Computed values

With HSE06+D3, we obtain for C$_{16}$H$_{10}$CdN$_4$O$_2$ (space group P-1) a cell volume per atom of 10.3 Å³/atom.
Calculations on YbCsSe$_2$ (space group P6$_3$/mmc) with PBE0 (remark: 4f levels left out) yield a calculated band gap of 3.41 eV.
Calculations on NiAg$_8$ (space group I4/mmm) (lattice parameters set to Pt$_8$Ni values) with r2SCAN meta-GGA yield an electronic DOS in a window of about ±0.2 eV centered on the Fermi energy of 0.285 states/eV per atom.
With DFT (PBEsol), we obtain for ordered Hf$_{0.75}$Zr$_{0.25}$N (space group Pm-3m) a formation energy from the elements of -1.98 eV per atom.
Calculations on Ca3Mo2O7 (space group I4/mmm) (on the lattice of Ca3Mn2O7) with r2SCAN meta-GGA yield a mean nearest-neighbor separation of 1.990 angstrom and a mean bond length between the Mo site and its 6 nearest neighbours of 1.891 angstrom.
Calculations on an ultrathin sheet of ScGeBiTe$_4$ with HSE06 hybrid DFT yield a calculated direct gap E$_g$,dir of 1.277 eV and a directional harmonic mean hole mass ⟨1/m$_h$*⟩⁻¹ of 0.391 mₑ.
Calculations on Sn$_2$Al$_6$Mn (space group P-62m) with HSE06 hybrid DFT (remark: doubtful; without LO-TO splitting) yield a maximum zone-center phonon frequency (no LO-TO splitting) of 316 cm-1.
With r²SCAN+rVV10, we obtain for HgCN2 (space group P21/c) (-1.5% biaxial strain in the (001) plane) a median optical transition energy of 6.565 eV.
Calculations on Sn$_2$Cd$_4$SeTe$_5$ (space group P3m1) with DFT-LDA yield a formation energy from the elements of -0.29 eV per atom.
With rVV10, we obtain for C$_5$H$_5$ClIN (space group P2$_1$/m) a cell volume per atom of 13.9 Å³/atom. Experimentally, it has a volume of 14.63 Å³/atom (295 K, diffraction).
Calculations on trizinc diantimonide (space group C2/m) (+2.4% isotropic strain within the (010) plane) with r2SCAN meta-GGA (remark: doubtful: the average over energy may be far from the value at the Fermi level itself, and can even change the other way) yield an electronic DOS in a window of about ±0.2 eV centered on the Fermi energy of 0.023 states/eV per atom.
Calculations on TaZr$_5$ (space group P-62m) with EAM (force field) (remark: without LO-TO splitting) yield a maximum zone-center phonon frequency (no LO-TO splitting) of 198 cm-1.
Calculations on Sn$_2$TiS$_6$ (space group R-3) with MACE-MPA-0 (machine-learned potential) (remark: doubtful: it includes the strain energy of another functional's geometry) yield a formation energy from the elements of -0.62 eV per atom.
With r2SCAN meta-GGA, we obtain for Ga$_3$BN$_3$P (space group Cm) (pressure: 6 GPa) an electronic DOS in a window of about ±0.2 eV centered on the Fermi energy of 0.018 states/eV per atom.
Calculations on GdCo2Ge2 (space group No. 139) with PET-OMat-S (machine-learned potential) (remark: not the ground state; without LO-TO splitting) yield a maximum zone-center phonon frequency (no LO-TO splitting) of 289 cm-1.
With r²SCANh, we obtain for Al$_3$InSb$_2$As$_2$ (space group R3m) (-2.25% isotropic strain within the (0001) plane) a calculated direct gap E$_g$,dir of 0.594 eV.
Calculations on Ir$_2$TiGe (space group Fm-3m) (lattice parameters set to FeIr$_2$Ge values) with DFT (PBEsol) yield a calculated band gap of 0.00 eV.
With r2SCAN meta-GGA, we obtain for VCaRbI$_2$Cl$_4$ (space group C2) (ferromagnetic) (remark: doubtful: it includes the strain energy of another functional's geometry) a formation energy from the elements of -1.91 eV per atom.
Calculations on LiMgCu12Al2 (space group Imm2) (+0.8% biaxial strain in the (010) plane) with r2SCAN meta-GGA yield an electronic DOS in a window of about ±0.4 eV centered on the Fermi energy of 0.256 states/eV per atom, an E$_{strain}$ of 1.265 meV atom⁻¹ and an avg. in-plane stress (+ = tension) of 2.162 GPa.
With r2SCAN meta-GGA, we obtain for V$_2$Ti$_2$C$_3$ (space group C2/m) (-0.75% isotropic strain within the (001) plane) a cell length a of 9.997 angstrom, a b lattice parameter of 3.002 angstrom, a lattice parameter c of 5.138 angstrom, a density ρ of 5.184 g/cm³, a mean nearest-neighbor separation of 2.035 angstrom and a minimum distance from C to its nearest neighbors of 1.997 angstrom.
Calculations on K2NaUBr6 (space group Fm-3m) with HSE06 hybrid DFT (remark: doubtful: it includes the strain energy of another functional's geometry) yield a formation energy from the elements of -1.87 eV per atom.
With r2SCAN meta-GGA, we obtain for Sm$_3$LaN$_4$ (space group Pm-3m) (uniaxial ε_[110] = -3.6%, ε$_⊥$ = 0) a net magnetization of 1.88 μB per atom.
With r2SCAN meta-GGA, we obtain for MgZnSn2P4O16 (space group C2/m) a directional harmonic mean hole mass ⟨1/m$_h$*⟩⁻¹ of 1.972 mₑ.
Calculations on TbRu2CP (space group Cmcm) with SevenNet-0 (machine-learned potential) yield a cell volume per atom of 14.9 Å³/atom.